- NbWCN in P3m1, no. 156, (112̄0) surface plane, 4.4 Å slab: BLYP near-Fermi-level density of states (DOS, window half-width ≈ 0.2 eV) 0.848 states/eV per atom
- Zr2N in P42/mnm, (001) surface, 8.2 Å film: DFT (PBEsol) work function 3.12 eV
- Ga₂AlAs₂Sb in Imm2, no. 44, (010) surface plane, 8.3 Å slab: LAK electron affinity χ 3.87 eV
- MoO₃-II in P2₁/m, no. 11, 2D form, 1-layer: HSEsol calculated lowest direct bandgap 4.097 eV; vs measured: MoO3 (orthorhombic alpha-MoO3, Pnma): smallest direct gap 3.2 eV (nanostructure, diffuse reflectance spectroscopy)
- PdAuPb4 in I422: PET-OMAD-S (machine-learned potential) V/N 24.2 Å3/atom
- Bi₂O₂Se in I4/mmm, no. 139, (101) surface plane, 7.4 Å slab: DFT (LDA) electron affinity χ 3.45 eV
- Co3Cu2 in Immm, (001) surface, 18.2 Å film: DFT (LDA) work function 4.60 eV
- BaAlBO₃F₂ in P6̄2c, no. 190, neutral aluminum vacancy, 48-atom cell, μi = μi(pure element): PET-OMat-S (machine-learned potential) defect formation enthalpy ΔHf 11.76 eV
- HfSiC2 in P3m1, Al substituting for Si (site 3 of 3), 1 in 9: DFT (PBEsol) a-axis lattice constant 3.297 Å, unit-cell parameter c 16.64 Å, average distance from the impurity site to the 4 nearest atoms 2.079 Å, per-atom volume change ΔV/V0 0.934 %
- Ba2FeNiF8 in Cm: PET-OMat-S (machine-learned potential) V/N 15.8 Å3/atom
- TiSb2 in I4/mcm, neutral Ti vacancy, 24-atom cell, Ti-rich: DFT (r2SCAN) defect formation enthalpy ΔHf 2.09 eV
- beta-tin-type InSb, substitutional mercury impurity at the indium site, 12.5% Hg doping, -1% biaxial strain in the (001) plane: BLYP near-Fermi-level density of states (DOS, window half-width ≈ 0.4 eV) 0.381 states/eV per atom
- Ge4Se3Te, Al substituting for Ge (next to 2 Se and 1 Te) in a sheet, 1 in 16: hybrid DFT (HSE06) (remark: doubtful: the k-mesh, or the interpolation on it, may be too coarse) electron affinity χ 3.57 eV
- Fe2Co3PtNi2 in Pmmm: DFT (PBEsol) enthalpy of formation -0.07 eV atom⁻¹
- TiMoSi in Ima2, no. 46, substitutional germanium impurity at the silicon site, 1/8 substitution: DFT (r2SCAN) ΔE_sub 0.73 eV
- Pd: DFT (r2SCAN) (remark: doubtful) near-Fermi-level density of states (DOS, window half-width ≈ 0.4 eV) 1.540 states/eV per atom
- RhAl3 in P4/mmm, Au substituting for Rh, 1 in 8: DFT (r2SCAN) (remark: doubtful: it includes the strain energy of another functional's geometry) ΔE_sub 1.59 eV
- zinc-blende Si₀.₅Ge₀.₅, (110) surface plane, 3.9 Å slab, dangling bonds saturated with H: r²SCAN+rVV10 (remark: doubtful: it includes the strain energy of another functional's geometry) E_surf with the bulk solid and H₂ molecules as reference states 0.316 J m-2
- Li₅Al₄ in P3̄m1, no. 164, (101̄0) surface plane, 3.8 Å slab: PBE+D3(BJ) (remark: doubtful: it includes the strain energy of another functional's geometry) surface energy γ 1.07 J m-2
- Zn₆AlGa₃O₁₂ in Pm, no. 6: DFT (LDA) electron effective mass m* 0.21 m_e
- ordered Cs₀.₇₅K₀.₂₅Br in Im3̄m, no. 229: SevenNet-l3i5 (machine-learned potential) bulk modulus 14 GPa
- NbC in F4̄3m, no. 216, (110) surface plane, 5.1 Å slab: DFT (LDA) surface energy γ 2.40 J m-2; vs measured: NbC (Fm-3m): mean surface energy 2.35 J/m²
- ordered Sn₀.₁₂₅Ge₀.₈₇₅ in Pmm2, no. 25, substitutional gallium impurity at the tin site, 1/4 substitution: DFT (PBEsol) near-Fermi-level density of states (DOS, window half-width ≈ 0.4 eV) 0.115 states/eV per atom
- CuPt-ordered InAlP2 in R3m, (11-20) surface, 4.0 Å film: DFT (LDA) ionization energy 5.80 eV